Computed values

GGA-PBEsol predicts that ordered In₀.₂₅Ga₀.₇₅P₀.₅Sb₀.₅ in Cm has a bulk modulus B of 61 GPa.
SevenNet-0 (machine-learned potential) predicts that Sc2TaNbO8 in Immm has a bulk modulus B of 179 GPa.
PET-OMat-S (machine-learned potential) gives MgTiCu2 in P4/mmm a bulk modulus B of 87 GPa.
EAM (force field) predicts that W₄Ag in I4/mmm has a bulk modulus B of 258 GPa.
rigid-ion Morse (force field) gives LiAl5O8 in Pmna a bulk modulus B of 242 GPa.
PET-OMat-S+D3(BJ) (machine-learned potential) gives ordered In₀.₅Ga₀.₅Se in P3̄m1 a bulk modulus B of 30 GPa.
PET-MAD-S 1.6+D3(BJ) (machine-learned potential) gives ordered Mg₀.₅Zn₀.₅Cl₂ in C2/m a bulk modulus B of 25 GPa.
GFN1-xTB (tight binding) predicts that In2Ga4P5As in Pm has a bulk modulus B of 70 GPa.
GGA-PBE gives ordered In₀.₂₅Ga₀.₇₅Sb in Pmm2 a bulk modulus B of 42 GPa.
MACE-MPA-0 (machine-learned potential) predicts that zinc-blende InP in F-43m has a bulk modulus B of 69 GPa. In the lab, it shows a bulk modulus of 71 GPa (from measured elastic constants).
GFN1-xTB (tight binding) gives NbMo2WSe8 in Pmm2 a bulk modulus B of 49 GPa.
SevenNet-0+D3(BJ) (machine-learned potential) predicts that ordered In₀.₅Ga₀.₅S in P6₃mc has a bulk modulus B of 33 GPa.
GGA-PBE gives TiCrC₂ in R3̄m (remark: doubtful) a bulk modulus B of 288 GPa.
MACE-MPA-0+D3(BJ) (machine-learned potential) gives K2Sn2AsSb in P3m1 a bulk modulus B of 30 GPa.
GGA-PBEsol gives Na₂CdSnSe₄ in C2/m a bulk modulus B of 40 GPa.
GGA-PBEsol gives AgPt in P4/mmm a bulk modulus B of 191 GPa.
GGA-PBEsol gives CuAg3I4 in P-43m a bulk modulus B of 37 GPa.
PET-OMat-S (machine-learned potential) predicts that Ni₃Fe₄Pd₂Co₃ in P321 has a bulk modulus B of 174 GPa.
EAM (force field) predicts that TiWAl4 in Amm2 has a bulk modulus B of 72 GPa.
PET-OMAD-S (machine-learned potential) predicts that TiSn₃S₄TeSe₃ in Cm has a bulk modulus B of 37 GPa.
PET-OMAD-S (machine-learned potential) predicts that ordered LiGaSe₁.₅S₀.₅ in Cm has a bulk modulus B of 37 GPa.
PET-OMat-S (machine-learned potential) gives WGeSi in Cmcm a bulk modulus B of 188 GPa.
PET-MAD-S 1.6 (machine-learned potential) predicts that TaNb2Ge6 in C222 has a bulk modulus B of 139 GPa.
GGA-PBEsol gives ordered Si₀.₅Ge₀.₅O₂ in Cmmm a bulk modulus B of 262 GPa.